Computed values

Q: What does hybrid DFT (HSE06) give for anhydrous lithium hydroxide [P1, no. 1]?
A: The calculated VBM–CBM gap is 6.53 eV.

Q: What does hybrid DFT (HSE06) give for TlSbO3 [P-31m, no. 162]?
A: The calculated VBM–CBM gap is 3.45 eV.

Task: estimate the DFT (r2SCAN) result for lead aluminate [Ama2, no. 40].
Answer: calculated VBM–CBM gap 4.48 eV

Task: estimate the DFT (r2SCAN) result for PdPtBe [Cmcm].
Answer: calculated VBM–CBM gap 0.00 eV

Task: estimate the hybrid DFT (HSE06) result for AcRbS2 [P63/mmc, no. 194].
Answer: calculated VBM–CBM gap 3.81 eV

Task: estimate the r2SCAN+rVV10 result for Au2RbAs4 [I4/mmm, no. 139].
Answer: calculated VBM–CBM gap 0.00 eV

Task: estimate the DFT (r2SCAN) result for RbP3O8 [P-3, no. 147].
Answer: calculated VBM–CBM gap 6.01 eV

Q: What does DFT (r2SCAN) give for Re6Cd2O3N9 [R3, no. 146]?
A: The calculated VBM–CBM gap is 0.00 eV.

Q: What does r2SCAN+rVV10 give for EuNaCl3 [R3c, no. 161]?
A: The calculated VBM–CBM gap is 1.40 eV.

Task: estimate the hybrid DFT (HSE06) result for DyLiF4 [I41/a, no. 88] (remark: 4f levels left out).
Answer: calculated VBM–CBM gap 10.37 eV

Q: What does DFT (r2SCAN) give for AlFeTh [I41md, no. 109]?
A: The calculated VBM–CBM gap is 0.00 eV.

Q: What does G0W0 from HSE06 with spin-orbit coupling give for weberite-type Na2Te2O7 (start: HSE06)?
A: The calculated VBM–CBM gap is 3.99 eV.

Q: What does hybrid DFT (HSE06) give for SnBrCl [Pnma, no. 62]?
A: The calculated VBM–CBM gap is 3.40 eV.

Q: What does DFT (r2SCAN) give for TiMnN2 [P63mc, no. 186]?
A: The calculated VBM–CBM gap is 0.57 eV.

Task: estimate the DFT (r2SCAN) result for ZnLiSi [P-6m2, no. 187].
Answer: calculated VBM–CBM gap 0.00 eV

Q: What does hybrid DFT (HSE06) give for NaCsSe [P63/mmc, no. 194]?
A: The calculated VBM–CBM gap is 2.86 eV.

Q: What does hybrid DFT (HSE06) give for Ru3Ba4O10 [Cmce, no. 64]?
A: The calculated VBM–CBM gap is 1.59 eV.

Q: What does hybrid DFT (HSE06) give for PdGeO3 [Pmma]?
A: The calculated VBM–CBM gap is 2.80 eV.

Q: What does hybrid DFT (HSE06) give for RaPtI6 [R-3]?
A: The calculated VBM–CBM gap is 1.49 eV.

Q: What does r2SCAN+rVV10 give for Th3SbO6 [R3m, no. 160]?
A: The calculated VBM–CBM gap is 1.17 eV.

Q: What does DFT (PBE) give for tungsten sulfide tetrachloride [I4, no. 79]?
A: The calculated VBM–CBM gap is 2.09 eV.

Task: estimate the hybrid DFT (HSE06) result for Ca2Sb [I4/mmm].
Answer: calculated VBM–CBM gap 0.43 eV

Q: What does GW (G0W0 from r2SCAN) give for BeGeN2 [Pna21] (start: r²SCAN)?
A: The calculated VBM–CBM gap is 5.53 eV.
In experiments on BeGeN2 (Pmc21), the band gap is 4.9 eV (powder, diffuse reflectance).

Task: estimate the hybrid DFT (HSE06) result for Bi2MgSrCs2 [P21/m, no. 11].
Answer: calculated VBM–CBM gap 1.19 eV